Computed values

ordered Cd<sub>0.125</sub>Hg<sub>0.875</sub>S<sub>0.75</sub>Te<sub>0.25</sub> in P3m1, trigonal | Stillinger-Weber (force field) | bulk modulus 59 GPa
InGaTe2 in P-6m2 | PBE+D3(BJ) | lowest optical phonon at the zone centre (negative if imaginary) 21.41 cm⁻¹
HfWVC3 in P-3m1, P-3m1 order with 0% unlike pairs | r2SCAN+SOC (remark: doubtful: it includes the strain energy of another functional's geometry) | energy relative to the P3m1 order 21.28 meV/atom
Cd<sub>3</sub>In in Immm, orthorhombic, +1.6% [100] uniaxial strain, lateral dimensions fixed | DFT-PBEsol | calculated band gap 0.0 eV
manganese bismuth in P6<sub>3</sub>/mmc, hexagonal, (0001) plane strained biaxially by +1.2% | DFT-PBEsol | net magnetic moment 1.7 μB/atom; vs measured: unstrained MnBi (low-temperature phase (LTP), P63/mmc): saturation moment per atom 1.9 μB (low temperature, approximate, magnetometer)
PbTaO<sub>3</sub> in Pm-3m, cubic, at 20 gigapascals | optB88-vdW | density of states within about 0.2 eV of the Fermi level 0.398 states/eV per atom
Hf<sub>2</sub>ZrTi<sub>3</sub>H<sub>6</sub> in Pm, monoclinic, uniaxial strain ε = +2.4% along [001] | SevenNet-0 (machine-learned potential) | volume 11 Å³/atom
ordered Hf<sub>0.5</sub>Zr<sub>0.5</sub>MoN<sub>2</sub> in Pmm2, orthorhombic | SevenNet-0 (machine-learned potential) | volume 11 Å³/atom
ordered InP<sub>0.5</sub>As<sub>0.5</sub> in P-4m2, tetragonal, +2.25% [001]/[100] shear strain | SevenNet-l3i5+D3(BJ) (machine-learned potential) | lowest optical phonon at the zone centre (negative if imaginary) 59.79 cm⁻¹
ordered Sn<sub>0.5</sub>Si<sub>0.5</sub>C in P-4m2, tetragonal | PBE0 | calculated band gap 2.8 eV
wurtzite InP in P63mc, +0.8% uniaxial strain along [1-100] | DFT-PBEsol | volume 25 Å³/atom; vs measured: unstrained InP (F-43m): volume 25.41 Å³/atom (diffraction)
YSc<sub>2</sub>InN<sub>4</sub> in I4/mmm, tetragonal, uniaxial strain ε = -0.8% along [110] | SevenNet-0 (machine-learned potential) | volume 13 Å³/atom
Au5Sn in R32 | DFT-PBE | volume 19 Å³/atom; vs measured: volume 17.88 Å³/atom (diffraction)
bcc Sn in Im-3m, at 0.5 GPa | GFN1-xTB (tight binding) | volume 19 Å³/atom; vs measured: Sn (I41/amd) at ambient pressure: volume 27.06 Å³/atom (298 K, diffraction)
ordered W<sub>0.75</sub>Mo<sub>0.25</sub>S<sub>2</sub> in P-6m2, hexagonal, uniaxial strain ε = +1% along [1-100] | GFN1-xTB (tight binding) (remark: without LO-TO splitting) | highest zone-center phonon frequency 447 cm-1
ordered Sn<sub>0.25</sub>Ge<sub>0.25</sub>Si<sub>0.5</sub>O<sub>2</sub> in Imm2, orthorhombic | HSE06@PBE | calculated band gap 4.5 eV
RhPtAl2 in P4/mmm | DFT-r2SCAN | density of states within about 0.2 eV of the Fermi level 0.395 states/eV per atom | mean Fermi velocity 6.297 10⁵ m/s
Nb<sub>4</sub>Al<sub>3</sub>C<sub>6</sub> in P6<sub>3</sub>/mmc, hexagonal | MACE-MPA-0 (machine-learned potential) | lowest optical phonon at the zone centre (negative if imaginary) 40.96 cm⁻¹
tantalum pentoxide in Pmm2, orthorhombic, uniaxial strain ε = -1% along [100] | DFT-PBEsol | hole mass (harmonic mean over directions) 1.839 m_e
rutile germanium dioxide | DFT-r2SCAN (remark: without LO-TO splitting) | highest zone-center phonon frequency 853 cm-1; vs measured: highest zone-centre phonon 873 cm⁻¹ (rutile-type, 300 K, micro-Raman spectroscopy)
InGa2AlO6 in Cm | DFT-PBE | lattice constant a 12.59 Å | lattice constant b 3.130 Å | lattice constant c 5.985 Å | density 5.456 g/cm³ | mean distance to the nearest neighbour 1.902 Å | β of the conventional cell 103.3 °
Na<sub>6</sub>CS in Pmmm, orthorhombic, at 3 gigapascals | DFT-PBEsol | density of states within about 0.2 eV of the Fermi level 0.295 states/eV per atom
Ta<sub>2</sub>ScLaS<sub>8</sub> in Cm | DFT-PBE | mean distance from the S site to its first shell of neighbours 2.514 Å
ScAlN2 in P-6m2 | DFT (LDA) | lowest optical phonon at the zone centre (negative if imaginary) -56.22 cm⁻¹ | mean electronic relative permittivity 6.185